Calculated properties

Crystal	Symmetry	System	Method	Remark	Work function [eV]	experimental value
Ni3Sn	Pmmn	(100) slab, 6.3 Å thick layer	r²SCAN	-	4.8	-
LiBi	P4/mmm	(110) slab, 14.2 Å thick layer	r²SCAN	-	3.8	-
PbSi3C3Sn	-	neutral tin-on-lead antisite defect in a sheet, simulation box of 32 atoms	GGA-PBE	doubtful	4.2	-
Co2FeAl	Fm-3m	(110) surface, 6.0 Å film	GGA-PBEsol	-	4.9	-
TaW	Cmme	(010) slab, 11.5 Å thick layer	r2SCAN+rVV10	-	5.0	-
FeSi-type PtAl	-	(001) slab, 9.8 Å thick layer	GGA-PBEsol	-	4.6	-
3R-copper indium oxide	-	(10-10) slab, 6.8 Å thick layer	PBE+D3(BJ)	-	5.6	-
B2 nickel monoaluminide	Pm-3m	(110) slab, 12.2 Å thick layer	GGA-PBEsol	-	4.8	work function 4.81 eV (CsCl structure (B2), (110) face, photoemission low-energy cutoff)
Ti2IrNiSi2	Pmn21	(100) surface, 7.4 Å film	r²SCAN	-	4.5	-
YB6 (yttrium hexaboride)	Pm-3m	(111) slab, 7.0 Å thick layer	r²SCAN	-	4.7	YB6 (Pm-3m): work function 2.22 eV (thermionic emission)
MoPI	P63mc	2D slab, thickness of 2 layers	DFT-LDA	doubtful	3.5	-
PbGeSi4	P3m1	(11-20) slab, 4.1 Å thick layer	r²SCAN	-	4.7	-
NbRuSb half-Heusler	-	(110) slab, 6.6 Å thick layer	r²SCAN	-	4.2	-
Zr2IrAuSn2	R3m	(11-20) slab, 11.3 Å thick layer	DFT-LDA	-	4.5	-
AlCu	-	(110)-oriented film, ≈14 Å thick, Al → Sn substitution at the outermost Al sites	DFT-LDA	-	4.2	-
Ti3Sn2Sb2	C2/m	(001) slab, 16.1 Å thick layer	GGA-PBEsol	-	4.1	-
WTiO4	I-4m2	(100) slab, 3.9 Å thick layer	WC	-	3.9	-
TiPdSi2	P21/m	(010) surface, 7.0 Å film	GGA-PBEsol	-	4.5	-
NiAs-type chromium antimonide	-	(11-20) slab, 8.0 Å thick layer	GGA-PBEsol	-	4.5	-
TiNiGe2	Pmn21	(100) slab, 7.7 Å thick layer	r²SCAN	-	4.4	-
Au (gold)	-	(001)-oriented film, approximately 10 Å thick	r²SCAN	-	5.1	-
IrRhPd2	C2/m	(010) slab, 8.1 Å thick layer	GGA-PBEsol	-	4.9	-
AlSb (aluminum antimonide)	-	(110)-oriented film, approximately 8 Å thick	PBEsol+D3(BJ)	-	4.9	-
WGeSi	-	(110)-oriented film, ≈9 Å thick, Ge → Sn substitution at the outermost Ge sites	GGA-PBEsol	-	4.5	-